DFT results

formula, symmetry, case, experiment, theory, remark, volume [Å³/atom]
ZnSiO3 (zinc metasilicate), R32, biaxially strained by -1% in the (0001) plane, unstrained ZnSiO3 (C2/c): volume = 11.05 Å³/atom (diffraction), rigid-ion Morse (force field), -, 8.8
Ni2CoSn, F-43m, -, -, MACE-MPA-0 (machine-learned potential), not the ground state, 13.0
wurtzite BAs, P63mc, -, BAs (F-43m): volume = 13.63 Å³/atom (diffraction), LAK, -, 14.1
alpha-tin selenide, -, biaxially strained by +1.2% in the (100) plane, unstrained SnSe (Fm-3m): volume = 27.27 Å³/atom (diffraction), LDA, -, 26.1
TiAlSb2, P-4m2, -, -, SevenNet-l3i5 (machine-learned potential), -, 30.9
P2OTe2, P4/nmm, -, -, PBE, -, 21.1
AlB3As4, C2/m, -, -, GFN1-xTB (tight binding), -, 15.1
Sr2TiNbO6, I4/m, -, -, PBE, -, 12.8
Cd2SSe, P3m1, -3% biaxial strain in the (0001) plane, -, Stillinger-Weber (force field), -, 25.1
Y4AgHg2Cd, R-3m, -, -, r2SCAN, -, 25.1
CdHg3STe3, Pmm2, +1.5% uniaxial strain along [100], -, PBE, -, 34.2
NbTaS4, P2/m, P = 1 GPa, -, PBE+D3(BJ), -, 18.0
KYTi2O6, I-42m, -, -, PBEsol, -, 11.3
InGaPAs, R3m, biaxially strained by +1.2% in the (0001) plane, -, LDA, -, 23.9
BN (boron nitride), F-43m, biaxially strained by -0.8% in the (001) plane, unstrained BN (F-43m): volume = 5.91 Å³/atom (diffraction), PBE, -, 5.9
PbBi2Te4, I-4m2, P = 3 GPa, -, LDA, -, 32.4